Computed values

- Ta4V3C7 in R-3m, #166, P at the C position (site 4 of 4), 4.76% P: r2SCAN+SOC electronic density of states near the Fermi level (within about 0.4 eV) 0.451 states/eV per atom
- ZrMnP (010) surface in Pnma, #62, 7.2 Å film: PET-OMat-S (machine-learned potential) surface formation energy 2.12 J/m^2
- Al3GaSe2S2 in Cm, #8: PET-MAD-S 1.6+D3(BJ) (machine-learned potential) formation energy per atom -0.84 eV/atom
- In2GaP2As (010) surface in Cm, #8, 8.2 Å film: LDA (remark: doubtful: it includes the strain energy of another functional's geometry) surface formation energy 0.77 J/m^2
- ordered Rb0.5K2.5P (11-20) surface in P3m1, #156, 5.7 Å film: HISS calculated electronic band gap 0.53 eV
- Cu2PtC6N8H6 in P-3m1, #164, neutral C on the Cu site, 69-atom cell, from the pure elements: r²SCAN (remark: doubtful: it includes the strain energy of another functional's geometry) E_form 8.53 eV
- VTc (110) surface in Pm-3m, #221, 4.2 Å film: r²SCAN electronic density of states near the Fermi level (within about 0.2 eV) 1.000 states/eV per atom
- Sc5PtAu4 in P4/mmm, (101) surface, 9.9 Å film: r²SCAN E_vac − EF 3.65 eV
- Ti7Al6 in R-3m, #166, neutral vacancy on the Ti sublattice (14-fold site), 52-atom cell, Ti-rich: MS0 (remark: doubtful: it includes the strain energy of another functional's geometry) E_form 1.98 eV
- Mg2YAu in Cmcm, #63: BEEF-vdW electronic density of states near the Fermi level (within about 0.2 eV) 0.635 states/eV per atom
- Sr2In2Al (100) surface in C2/m, #12, 10.4 Å film: OFR2 E_vac − EF 3.04 eV
- tetragonal SrTiO3 in I4/mcm: DD-RSH-CAM calculated widest DOS gap near the Fermi level EF 4.232 eV, calculated highest occupied to lowest unoccupied eigenvalue gap 4.232 eV; vs lab value: band gap 3.22 eV (perovskite, single crystal, 8 K, photoluminescence)
- Mg3RuZn8 in P3m1, #156, neutral vacancy on the Zn sublattice (site 1 of 4), 36-atom cell: r2SCAN+SOC electronic density of states near the Fermi level (within about 0.4 eV) 0.265 states/eV per atom
- NaAlSi in P4/nmm, #129: r²SCAN lattice parameter a 4.107 Å, c 7.299 Å; vs lab value: a = 4.119, c = 7.362 Å (polycrystal)
- LiUO3 (11-20) surface in R3c, #161, 5.4 Å film: r²SCAN maximum site-projected spin moment 1.094 μ_B
- TaIr4Al5 in P4/mmm, #123: HSE calculated electronic band gap 0.00 eV
- KCuS (001) surface in Pnma, #62, 15.5 Å film: PET-OMat-S (machine-learned potential) surface formation energy 0.33 J/m^2
- Ti2NbMn3 in P4/mmm, #123, neutral vacancy on the Mn sublattice (next to 4 Nb and 4 Ti), 24-atom cell: r²SCAN (remark: doubtful) electronic density of states near the Fermi level (within about 0.4 eV) 0.760 states/eV per atom, spin polarisation near the Fermi level -39.23 %, net spin magnetisation per cell 8.823 μ_B, maximum site-projected spin moment 3.208 μ_B
- AgSbF6 in Fm-3m, #225: HLE17 calculated electronic band gap 2.60 eV
- LaRhGa4SiGe in P4mm, #99: rev-vdW-DF2 electronic density of states near the Fermi level (within about 0.4 eV) 0.329 states/eV per atom
- HfTa5W6 in Immm, #71: PET-OMat-S (machine-learned potential) bulk modulus K 220 GPa
- ZrSnTe4 in Imma, #74: GGA-PBEsol (remark: without LO-TO splitting) top zone-centre optical mode 198 1/cm
- GaAl4P2Sb2As in C2, #5: HSE mean atomic volume 24.2 Å³/atom
- YCu4P2 in P42/mnm, #136, neutral Cu on the Y site, 28-atom cell, from the pure elements: r²SCAN E_form 4.16 eV
- Ti4AuC2Sb (11-20) surface in P-6m2, #187, 7.8 Å film: GGA-PBEsol electronic density of states near the Fermi level (within about 0.2 eV) 0.628 states/eV per atom
- In4Al2B2Sb5As3 in Imm2, #44: r²SCAN calculated electronic band gap 0.00 eV
- IrCo (11-20) surface in P-6m2, #187, 7.9 Å film: HSE E_vac − EF 4.38 eV
- VSiO3, (001) film, about 10 Å thick (on the ordered crystal's own axes), with S for the outermost O: PBEsol+DMFT maximum long-time d-shell magnetic moment in the paramagnetic phase 2.952 μ_B, maximum short-time (τ = 0) d-shell moment 3.015 μ_B
- TaRh in P4/nmm, #129, neutral vacancy on the Ta sublattice, 32-atom cell, Rh-rich: HSE (remark: doubtful: it includes the strain energy of another functional's geometry) E_form 2.79 eV
- ordered Cd0.2Hg0.8S in I-4, #82: BEEF-vdW calculated electronic band gap 0.00 eV
- MgTa3B8 in P6/mmm, neutral Ta vacancy (site 2 of 2), 48-atom cell, from the pure elements: OFR2 (remark: doubtful: it includes the strain energy of another functional's geometry) E_form 2.04 eV
- CaZrIr2Al (100) surface in I-4m2, #119, 6.3 Å film: r2SCAN+SOC (remark: doubtful: it includes the strain energy of another functional's geometry) surface formation energy 1.49 J/m^2